First-principles data

At the PBEsol level, a neutral Se vacancy (site 2 of 3) in Cd2Hg2SSe3 (space group P3m1) (32-atom cell, from the pure elements) shows a defect formation enthalpy ΔHf of 1.91 eV.
According to PBEsol, the point defect Si_As in Ga4NPAs2 (space group Amm2) (1 in 8) has a substitutional energy of 1.25 eV.
At the r2SCAN+rVV10 level, Co2CuAl4(1 1 0) surface (space group I4/mmm) (9.8 Å film) shows a DOS within ~0.2 eV of EF of 0.595 states/eV per atom, a degree of spin polarisation around EF of -43.80 % and a maximum spin magnetic moment on a single atom of 1.730 μ_B.
At the HSE06 level, actinium oxychloride(1 0 0) surface (space group P4/nmm) (6.3 Å film) shows an ionization energy of 5.81 eV.
According to PBEsol, the (100) surface of VAlO3 (space group P21/m) (14.7 Å film) (remark: not the ground state) has a net magnetic moment μ of 0.40 μ_B/atom.
According to LDA, the point defect Bi_Te in HfMoS2Te2 (space group P-6m2) (12.5% Bi) has a DOS within ~0.4 eV of EF of 0.470 states/eV per atom.
According to PBEsol, the point defect In_Al (site 1 of 3) in Al3B3P4As2 (space group Cm) (1 in 6) has a calculated occupied-unoccupied gap of 0.148 eV.
At the AM05 level, YRh2Sn(10-10) surface (space group P63/mmc) (3.8 Å film) shows a DOS within ~0.2 eV of EF of 0.799 states/eV per atom.
At the PET-OMat-S (machine-learned potential) level, the point defect Sc_In in antiperovskite Ni3InN (1 in 8) shows a substitutional energy of -1.02 eV.
According to HSE06, the point defect Sb_Pb (4-fold site) in Pb2Cd2S3Te (space group Pm) (1 in 8) has a calculated largest energy gap near the Fermi level of 1.548 eV and a calculated occupied-unoccupied gap of 0.000 eV.
According to r2SCAN+SOC, RuRh4Al5(1 1 0) surface (space group P4/mmm) (6.3 Å film) has a DOS within ~0.2 eV of EF of 0.473 states/eV per atom.
At the HSE06 level, Cu4Hg2Si2S4TeSe3 (space group P1) shows an enthalpy of mixing ΔH_mix from the C2 end members Cu2HgSiS2Se2 and Cu2HgSiS2Te2 of 5.353 meV/atom.
According to PBEsol, Sr2Cu2CoO2S2 (space group I4/mmm) has an a of 3.802 Å and a lattice parameter c of 18.61 Å. Experimentally, it has a = 3.991, c = 17.716 Å (298 K, time-of-flight neutron powder diffraction).
According to r2SCAN, Pb2SnS3(1 0 0) surface (space group Immm) (4.1 Å film) has an EA of 3.11 eV.
According to SOGGA, the point defect Ba_i^{×} in BaPtPdIn2 (space group P4/nmm) (30-atom cell, from the pure elements) (remark: doubtful: it includes the strain energy of another functional's geometry) has a defect formation enthalpy ΔHf of 1.18 eV.
According to DSH, Hg substituting for Zn in Zn2InPN4 (space group Pmn21) (1 in 8) has a calculated largest energy gap near the Fermi level of 2.861 eV and a calculated occupied-unoccupied gap of 2.861 eV.